Calculated properties

tetragonal In6Te2SeS12 (space group I4/m)
functional: DFT-PBEsol
V/N: 24.7 Å³/atom

rhombohedral AlGaS3 (space group R3c)
functional: PET-OMat-S (machine-learned potential)
V/N: 18.1 Å³/atom

CuBi3O6 (space group P2/m), neutral Cu vacancy, 40-atom cell, from the pure elements
functional: optB88-vdW
remark: doubtful: it includes the strain energy of another functional's geometry
E_form: 3.35 eV

TaTe4 (space group C2/c)
functional: DFT-PBEsol
unit-cell edge length a: 9.206 Å
lattice parameter b: 9.223 Å
lattice parameter c: 6.772 Å

TaCoTe5 (space group Cmcm), sheet, 1 layer
functional: rVV10
DOS near EF (about ±0.2 eV): 0.606 states/eV per atom

monoclinic In2Cu2MgS5 (space group Cm)
functional: HLE16
calculated energy band gap: 1.13 eV

NiAs-type SnIr
functional: DFT (r2SCAN)
unit-cell edge length a: 3.988 Å
lattice parameter c: 5.636 Å
calculated density: 13.30 g/cm³
mean NN distance: 2.700 Å
minimum distance between any two atoms: 2.700 Å
lab value: a = 3.988, c = 5.567 Å (NiAs type, 298 K)

Rh, thin (001)-oriented layer, about 9 Å thick, with ruthenium in place of the outermost rhodium
functional: DFT (LDA)
WF: 5.45 eV

hexagonal BiInMg14 (space group P-6m2), Ca_Mg (next to 1 Bi, 1 In and 10 Mg), substitution level 1/42
functional: AM05
remark: doubtful: it includes the strain energy of another functional's geometry
ΔE_sub: -0.28 eV

orthorhombic Ir2Si (space group Pnma), Sb_Ir (site 1 of 2), substitution level 1/16
functional: DFT (r2SCAN)
unit-cell edge length a: 5.389 Å
lattice parameter b: 3.988 Å
lattice parameter c: 7.726 Å
average bond length at the dopant site (13 nearest neighbors): 2.809 Å
change in average atomic volume: 2.873 %

orthorhombic GeO2 (space group Pnma)
functional: CHGNet 0.3.0 (machine-learned potential)
remark: doubtful: it relaxed to a cell whose proportions differ from the given one's by over 8%
V/N: 12.6 Å³/atom
lab value: GeO2 (P42/mnm): volume 9.26 Å³/atom (diffraction)

orthorhombic ordered Sr2Al2.5Ga0.5 (space group Amm2)
functional: AM05
remark: doubtful: it includes the strain energy of another functional's geometry
mixing enthalpy with respect to Cmcm Sr2Ga3 and Cmcm Sr2Al3: 3.465 meV/atom